{"compound": "ZnAl2O4 spinel", "space_group": "Fd-3m", "system": "-1.5% biaxial strain in the (001) plane", "method": "HSE06@PBE", "theoretical smallest direct gap [eV]": 5.806}
{"compound": "NaMgBO3", "space_group": "C2/c", "method": "r2SCAN", "theoretical smallest direct gap [eV]": 4.597}
{"compound": "Rb2Ni3S4", "space_group": "Fmmm", "method": "PBEsol", "theoretical smallest direct gap [eV]": 0.894}
{"compound": "rock salt NaF", "method": "PBE", "theoretical smallest direct gap [eV]": 6.087, "observed": "band gap 11.5 eV"}